DFT results

Formula, Space group, Case, Functional, Remark, Result, experiment
MgMn3Te4, P-4m2, -, r2SCAN+rVV10, -, mass density 4.61 g cm⁻³; formation energy ΔEcp relative to the most competing phases 16 meV per atom; E_coh 3.44 eV atom⁻¹, -
CeRuB2, Pnma, -, r2SCAN meta-GGA, -, E_form -0.61 eV atom⁻¹, -
Sr2YRuO6, P21/c, -, HSE06 hybrid DFT, -, calculated electronic band gap 2.38 eV, -
tetragonal TlSe, -, -, r2SCAN+rVV10, -, mass density 8.32 g cm⁻³; E_coh 2.90 eV atom⁻¹, density = 8.15 g/cm³ (tetragonal)
LiBC3, Cm, -, r2SCAN meta-GGA, -, total magnetic moment per atom 0.00 μ_B/atom, -
K2Mn3S4, Cm, -, r2SCAN meta-GGA, -, E_form -1.28 eV atom⁻¹, -
ZrBeC, P-6m2, -, DFT (PBEsol), -, E_form -0.67 eV atom⁻¹, -
U5Co6B2, P6/mmm, -, r2SCAN meta-GGA, -, calculated electronic band gap 0.00 eV, -
K2HfCl6, P-31m, -, HSEsol, -, calculated min. direct gap 5.65 eV; mass density 2.81 g cm⁻³; formation energy ΔEcp relative to the most competing phases 58 meV per atom, -
NaAu2AsP2, C2/c, -, r2SCAN+rVV10, -, E_form -0.26 eV atom⁻¹, -
TlAg2CuTe2, C2/m, -, r2SCAN+rVV10, -, calculated electronic band gap 0.18 eV, -
LiMnSe2, P-6m2, -, r2SCAN meta-GGA, -, E_form -0.89 eV atom⁻¹, -
Li5NBr2, P4/mmm, -, r2SCAN+rVV10, -, E_form -0.97 eV atom⁻¹, -
KLa2TaO6, P21/c, -, DFT (PBE), -, V/N 16.4 A^3/atom, -
ordered ZrBr1.5Cl1.5, Pmmn, -, r2SCAN+rVV10, -, V/N 28.8 A^3/atom, -
Cs4K2(O2)3, Immm, -, r2SCAN meta-GGA, -, total magnetic moment per atom 0.00 μ_B/atom, -
Mn2MoO5, I41/amd, transition: Néel, "r2SCAN+U fit to orders, mean field", -, MFA antiferromagnetic transition temperature T_N by energy-mapping analysis 81 K, -
wurtz-stannite Li2CdGeO4, -, -, DFT (PBE), -, V/N 12.1 A^3/atom, volume = 11.65 Å³/atom (diffraction)
LuAuGe, F-43m, compare: structure, RPBE, -, V_RPBE 23.06 A^3/atom; energy of formation E_f at the RPBE level -0.676 eV atom⁻¹, LuAuGe (P63mc): volume = 19.68 Å³/atom (diffraction)
TlPaF6, P2/m, -, r2SCAN meta-GGA, -, E_form -3.56 eV atom⁻¹, -
BaCdTiS4, I-4, -, DFT (PBE), -, total magnetic moment per atom 0.00 μ_B/atom, -
CuPS3, C2221, -, HSE06 with spin-orbit coupling, -, HSE06 direct–fundamental gap difference including SOC 0.00 eV; spin–orbit lowering of the HSE06 gap Eg 0.00 eV, -
Ca2Co2GaSi3, Amm2, -, r2SCAN meta-GGA, -, V/N 16.9 A^3/atom, -
K2NiF4-type Sr2ZrO4, -, -, r2SCAN meta-GGA, the crystal is unstable, exothermicity of the reaction with ice 1.02 eV per molecule, -